First-principles data

- Al2AuAgO4 (space group P-6m2, hexagonal): r²SCAN bulk modulus 184 GPa
- MgGeSb2 (space group I-42d, tetragonal): HSEsol energy of formation -0.11 eV per atom
- SnSe2 (space group Fd-3m, cubic): HSE06 calculated least direct gap 1.18 eV, calculated band gap with spin-orbit coupling 0.94 eV [experiment: SnSe2 (CdI2 type, P-3m1): smallest direct gap = 1.62 eV (single crystal, 300 K, forbidden direct transitions, optical absorption edge); SnSe2 (P-3m1): band gap = 1.0 eV (n-type)]
- Na2Ba3HgAs2S2 (space group P-3m1): HSE06 calculated band gap 1.53 eV
- Be3Cd8O11 (space group Cc, monoclinic): r²SCAN density 6.48 g/cm³, energy above competing phases 110 meV/atom, cohesive energy 3.94 eV/atom
- La2ON (space group P4/mmm), (111) surface: r²SCAN surface energy 1.09 J/m²
- Ba6OSe2F6 (space group P-31m): r²SCAN energy of formation -3.43 eV per atom
- TlPO3 (space group P-421c, tetragonal): HSE06 calculated band gap 4.56 eV
- MgLa2SiO6 (space group R-3, rhombohedral): r²SCAN volume 11.1 Å³ per atom
- K2LaTh5O11N (space group P21/m): HSE06 volume 16.3 Å³ per atom
- AlGeTe (space group R-3m, rhombohedral): r2SCAN+D4 net moment 0.00 μB per atom
- GaS (space group C2/c, monoclinic): r2SCAN+rVV10 volume 23.2 Å³ per atom [experiment: GaS (P63/mmc): volume = 21.57 Å³/atom (diffraction)]